First-principles data

With HSE03, we obtain for Pb substituting for Al (6-fold site) in Al4SnO8 [C2/m] (8.33% Pb) a calculated max. energy gap near EF of 2.392 eV, a calculated energy of the lowest unoccupied state relative to the highest occupied state of 0.795 eV, a total spin moment per cell of 1 μ_B and a highest spin magnetic moment among all atomic sites of 0.158 μ_B.
Calculations on InYTeSe [R3m, no. 160] with MACE-MPA-0 (machine-learned potential) yield a ΔEf of -1.17 eV per atom.
Calculations on a (001) slab of FeSi-type CoGe (7.0 Å thick film) with DFT-PBE yield a work function Φ of 4.49 eV.
Calculations on the (010) surface of NaCoF4 [Cmmm] (7.1 Å film) with PBEsol+U yield a surface energy of 0.23 J/m².
With DFT-PBEsol, we obtain for a (0001) film of InAl3 (about 8 Å thick) a work function Φ of 3.94 eV.
With rigid-ion Morse (force field), we obtain for BaSrTiSnO6 [Pmm2] (remark: doubtful: the cell and its end members may not have kept one structure) a mixing enthalpy with respect to P4mm Ba2TiSnO6 and P4mm Sr2TiSnO6 of 1.851 meV atom⁻¹.
Calculations on Zn_Al in α-AlRbF4 [P4/mbm, no. 127] (on 1 of 4 sublattice sites) with DFT (LDA) yield a total spin moment per cell of 1 μ_B and a highest spin magnetic moment among all atomic sites of 0.223 μ_B.
Calculations on a (001) slab of B1 GeC (19.5 Å thick film) with WC (remark: doubtful: it includes the strain energy of another functional's geometry) yield a surface energy of 0.86 J/m².
Calculations on Fe_Pt (site 2 of 2) in PdPtGeSi [Pm, no. 6] (on 1 of 8 sublattice sites) with PET-OMat-S (machine-learned potential) yield a substitutional energy of 0.83 eV.
Calculations on a (10-10) slab of wurtzite CdSe [P63mc, no. 186] (14.8 Å thick film) with HSEsol yield a calculated minimum direct band gap of 1.935 eV. When bulk CdSe (hexagonal, P63mc) is measured, the band gap is 1.8 eV.
Calculations on Te_As in Sr4As2O [I4/mmm, no. 139] (on 1 of 10 sublattice sites) with DFT-PBEsol (remark: doubtful) yield a total spin moment per cell of 0.134 μ_B and a highest spin magnetic moment among all atomic sites of 0.003 μ_B.
With revPBE, we obtain for a neutral Sb vacancy in InGaAsSb [R3m] (28-atom cell) (remark: doubtful: the moment doesn't fit the electron count, so bands are partly filled on this k-mesh) a total spin moment per cell of 0.536 μ_B and a highest spin magnetic moment among all atomic sites of 0.076 μ_B.
Calculations on a two-dimensional crystal of alpha-MoTe2 (2 ML) with HSE06@PBE yield a calculated energy band gap of 1.37 eV. Measurements on MoTe2 (P63/mmc) find an optical gap of 1.1 eV (monolayer, direct).
Calculations on hcp Co [P63/mmc] with EAM (force field) yield a volume of 11.1 Å³ per atom. In experiments on Co (P63/mmc), the volume is 11.07 Å³/atom (diffraction).
Calculations on Cd2Mg2S3Se [Cmmm, no. 65] (biaxial ε∥ = -1% on (010) ≡ {001}_tet) with DFT-PBE yield a unit-cell parameter a of 7.623 Å, a b of 11.00 Å and a lattice constant c of 3.810 Å.
Calculations on Cu_Ni in millerite (NiS) [R3m, no. 160] (x_Cu = 6.67%) with RPBE yield a near-Fermi-level density of states (DOS, window half-width ≈ 0.4 eV) of 0.526 states/eV per atom.
Calculations on the (001) surface of Ti5Te4 [I4/m] (7.4 Å film) with optB88-vdW yield a work function Φ of 4.22 eV.
With DFT-PBEsol, we obtain for a (11-20) slab of NiPd [P-6m2, no. 187] (8.0 Å thick film) a surface energy of 1.94 J/m².
With SevenNet-0 (machine-learned potential), we obtain for B8N4As3P [R3m, no. 160] (remark: doubtful: it relaxed to a cell whose proportions differ from the given one's by over 8%) a volume of 9.2 Å³ per atom.
With DFT-PBE, we obtain for a (100) slab of Sn2Cu2AuPd [I4mm, no. 107] (6.0 Å thick film) a near-Fermi-level density of states (DOS, window half-width ≈ 0.2 eV) of 0.407 states/eV per atom.
With DFT-PBE, we obtain for Ti2PbBaO6 [R3m, no. 160] (remark: doubtful: the cell and its end members may not have kept one structure) a mixing enthalpy with respect to R3m BaTiO3 and R3m PbTiO3 of 1.656 meV atom⁻¹.
Calculations on Si6C5Ge [Pmm2, no. 25] with DFT (r2SCAN) yield a unit-cell parameter a of 3.126 Å, a b of 9.853 Å and a lattice constant c of 4.531 Å.
With DFT (LDA), we obtain for AsP [R3m] a bulk modulus B of 65 GPa.
Calculations on a sheet of Sn2AsBr [Pmn21] (2 layers) with HSE03 yield a calculated energy band gap of 0.74 eV.